First-principles data

WSe2, sheet; DFT-r2SCAN; electron affinity: 3.69 eV
GaIn₃S₄ [I-42m]; DFT-r2SCAN; cell volume per atom: 24.5 Å³ per atom
Nb₃P₄Ta [Cmmm]; r2SCAN+rVV10; D(E) averaged from about 0.2 eV below to about 0.2 eV above EF: 0.700 states/eV per atom
IK₄P [R-3m]; DFT (LDA) (remark: doubtful: differences from other cells or methods may come from unequal k-meshes, smearings or other settings); bulk modulus B0: 15 GPa
B2 cesium bromide; PBE+D3(BJ); GH: 8.78 GPa; polycrystalline Young's modulus (Hill): 21.97 GPa; elastic stiffness coefficient c11: 29.59 GPa; elastic stiffness coefficient c12: 7.23 GPa; elastic stiffness coefficient c44: 7.47 GPa [measured: shear modulus 8.85 GPa (CsCl structure, polycrystal, 298 K, Voigt-Reuss-Hill average of single-crystal constants, from single-crystal elastic constants), Young's modulus 22 GPa, C11 30.77 GPa (CsCl type, single crystal, 286 K), C12 10.35 GPa (single crystal, 4.2 K), C44 7.5 GPa (CsCl structure, single crystal, 298 K, adiabatic, ultrasonic)]
α-bismuth; MACE-MPA-0 (machine-learned potential); elastic stiffness coefficient c44: 7.26 GPa [measured: C44 11.5 GPa (trigonal, single crystal, 298 K)]
BaCaO₆Ti₂ [Amm2]; DFT-PBE; mh* (harmonic average over directions): 1.349 m_e
MgCdZnO3 [Imm2], -3% uniaxial strain along [100]; DFT-PBE; maximum first-shell bond length around oxygen: 2.216 Å; average strain perpendicular to the loading direction: 1.015 %
Al₂CoNi [P2₁]; r2SCAN+rVV10; D(E) averaged from about 0.2 eV below to about 0.2 eV above EF: 0.736 states/eV per atom
LiNbO3 [Pm-3m]; DFT-HSE06; theoretical electronic band gap: 2.92 eV [measured: LiNbO3 (R3c): optical gap 3.7 eV (298 K)]
rock-salt hafnium nitride; optB88-vdW; cell volume per atom: 11.6 Å³ per atom [measured: volume 11.53 Å³/atom (diffraction)]
S₅SbTa [I4mm]; MACE-MPA-0 (machine-learned potential); cell volume per atom: 35.5 Å³ per atom